{"formula": "Sb(N3)3", "sg": "P-1", "case": "Mo on Sb's site", "xc": "r2SCAN+rVV10, against HSE06's band edges", "donor level below the CBM [eV]": 1.62, "acceptor CTL w.r.t. VBM [eV]": 1.70, "deepest defect level measured from the nearest band edge [eV]": 1.62}
{"formula": "Sn6PbLa3", "sg": "Cmmm", "case": "He interstitial defect (He_i)", "xc": "DFT (r2SCAN)", "E_b of one added He atom [eV]": -1.29, "partial atomic volume of a single added He atom [Å3]": 9.5, "Δμ_tot of the cell upon incorporation of a single He atom [Bohr magnetons]": 0.00}
{"formula": "Lu6Ba4O13", "sg": "Iba2", "xc": "hybrid DFT (HSE06)", "HSE06 Fermi surface complexity factor for electrons": 1, "HSE06 electron effective mass along the lightest direction [mₑ]": 0.43, "m_e* (HSE06, heaviest direction) [mₑ]": 0.61, "smallest HSE06 direct gap between the first and second conduction bands near the band edge [eV]": 0.98, "assured N_v*K* for electrons (HSE06)": 1, "assured DOS mass m_d* for electrons from HSE06 [mₑ]": 0.49}
{"formula": "Ho3CrO6", "sg": "R-3", "xc": "r2SCAN+rVV10", "atomic volume [Å3/atom]": 13}
{"formula": "Ta2LaSrO3N3", "sg": "Pc", "xc": "DFT (r2SCAN)", "magnetization M [μB per atom]": 0.0}
{"formula": "ordered YIn0.75Al0.25As2O8", "sg": "I-42m", "xc": "B3LYP", "calculated band gap [eV]": 4.6}
{"formula": "ScTe5", "sg": "Cmcm", "xc": "hybrid DFT (HSE06)", "mass per unit volume [g/cm³]": 5.31, "E_hull (compound itself excluded from the hull) [meV/atom]": 54}
{"formula": "Sc2O2(SO3)", "sg": "P21/c", "case": "(100) surface", "xc": "DFT (r2SCAN)", "surface formation energy [J/m2]": 0.6}
{"formula": "perovskite TiCaO3", "sg": "Pnma", "xc": "a learned potential, on slabs that it relaxed and DFT didn't", "average surface energy of the equilibrium crystal shape from slabs relaxed with a machine-learned potential rather than DFT [J/m2]": 1.30, "relative area of the predominant {hkl} family on the equilibrium crystal shape (ECS), from MLIP-optimized slabs without DFT reoptimization [%]": 48, "flatness of the Wulff construction from slabs optimized with a machine-learned interatomic potential and not with DFT": 1.01, "equilibrium morphology elongation (slabs optimised with an ML potential, not with DFT)": 1.006, "Wulff particle sphericity Ψ (surface slabs relaxed by a machine-learning force field, not DFT)": 0.93}
{"formula": "Au8SbO32As7", "sg": "C2", "xc": "DFT (r2SCAN)", "atomic volume [Å3/atom]": 16}
{"formula": "Ti3GeN", "sg": "Cmcm", "xc": "r2SCAN+rVV10", "magnetization M [μB per atom]": 0.0}
{"formula": "orthorhombic perovskite ScNdO3", "xc": "hybrid DFT (HSE06)", "remark": "4f levels left out", "calculated minimum direct band gap [eV]": 6.15, "calculated band gap including spin-orbit coupling [eV]": 6.13, "lab value": "ScNdO3 (Pnma): band gap 5.52 eV (film, ellipsometry), optical gap 5.52 eV (extrapolated as a direct edge, at an unstated temperature, by spectroscopic ellipsometry, on a film)"}